Calculated properties

Sr2IrZn (space group Cm, no. 8) by HISS => atomic volume 33 Å³ per atom
MgTe (space group Fm-3m, no. 225), +3% biaxial strain in the (111) plane by LAK => atomic volume 28 Å³ per atom; vs experiment: unstrained MgTe (P63mc): volume 32.42 Å³/atom (diffraction)
NbW (space group Fd-3m, no. 227), -1% uniaxial strain along [001] by rSCAN => atomic volume 17 Å³ per atom
Rh5Mg (space group Cmmm) by LDA => atomic volume 14 Å³ per atom
CaFeRuGe2 (space group I-4m2) by HISS => atomic volume 17 Å³ per atom
Ni3Sb (space group I4/mmm, no. 139) by r²SCAN => atomic volume 13 Å³ per atom; vs experiment: Ni3Sb (Pmmn): volume 13.02 Å³/atom (diffraction)
TaW2B6 (space group R-3m, no. 166), -0.5% uniaxial strain along [11-20] by PET-OMAD-S (machine-learned potential) => atomic volume 9 Å³ per atom
CaInSCl (space group R3m, no. 160) by LDA => atomic volume 26 Å³ per atom